| formula | symmetry | case | method | computed least direct gap [eV] | experiment |
|---|---|---|---|---|---|
| half-Heusler CoZrSb | - | - | HSE06, corrected for spin-orbit coupling | 2.44 | - |
| rhombohedral In2Zn2S5 | R3m, rhombohedral | - | HSEsol | 0.92 | band gap 2.5 eV (IIIa, 300 K, direct, E perpendicular to c, reflection) |
| tetragonal SnO | - | - | HSEsol | 2.61 | smallest direct gap 2.27 eV |
| orthorhombic ZnGd2BaO5 | Pnma, orthorhombic | - | r²SCANh | 4.36 | - |
| monoclinic Eu2O6S | C2/c, monoclinic | - | PBE0 | 3.81 | - |
| monoclinic CuP2 | P2_1/c, monoclinic | r2SCAN-optimized structure | LC-ωPBE | 6.12 | - |
| orthorhombic GaYBa2Te5 | Cmc2_1, orthorhombic | - | HSE06 | 1.16 | band gap 1.08 eV (powder, diffuse reflectance) |
| rock-salt SrSe | Fm-3m | on the r2SCAN+rVV10 structure | HISS | 4.10 | smallest direct gap 4.47 eV (single crystal, optical spectra) |
| sulvanite-type NbCu3S4 | - | - | HSEsol | 3.17 | - |
| tetragonal WNa3O4Cl | P4/nmm, tetragonal | - | r²SCANh | 6.18 | - |
| monoclinic In2Na2SiS6 | Cc, monoclinic | r2SCAN-optimized structure | r²SCANh | 3.48 | band gap 3.27 eV (monoclinic) |
| MoBr3 | Pmmn | - | r²SCANh | 2.99 | - |
| monoclinic SrLiBO3 | P2_1/c, monoclinic | r2SCAN-optimized structure | r²SCAN0 | 7.59 | - |
| orthorhombic Ba4B11O20F | Cmc2_1, orthorhombic | r2SCAN-optimized structure | B3LYP | 7.00 | - |
| sulvanite NbCu3Se4 | P-43m, cubic | - | r²SCANh | 2.66 | smallest direct gap 2.45 eV (powder, optical absorption) |
| ilmenite TiFeO3 | R-3, rhombohedral | - | HSE06 | 2.42 | - |